Calculated properties

compound	symmetry	method	remark	result	observed
Ni2Cr2Ge2O9	P-3c1	r2SCAN+U	the magnetic order is undecided	site magnetic moment (max.) 2.37 Bohr magnetons; FM stabilisation energy against the most favourable competing order -45.4 meV per magnetic atom	-
LiTiOF	Pc	r²SCAN	-	site magnetic moment (max.) 1.02 Bohr magnetons; magnetisation μ_0M 0.00 T; FM stabilisation energy against the most favourable competing order -143 meV per magnetic atom	-
Sc2CN	R-3m	r²SCAN	the magnetic order is undecided	site magnetic moment (max.) 0.23 Bohr magnetons; magnetisation μ_0M 0.08 T; absolute DOS spin polarization at E_F 0.00 %; FM stabilisation energy against the most favourable competing order 2 meV per magnetic atom	-
Fe3GaTe2	P63/mmc	r²SCAN	the magnetic order is undecided	site magnetic moment (max.) 2.84 Bohr magnetons; magnetisation μ_0M 0.69 T; absolute DOS spin polarization at E_F 13 %; FM stabilisation energy against the most favourable competing order 1 meV per magnetic atom	ordered moment 1.68 μB (hexagonal layered van der Waals, for Fe, 3 K, vibrating sample magnetometry), saturation moment per atom 0.8039 μB (hexagonal layered, 2 K, SQUID magnetometry)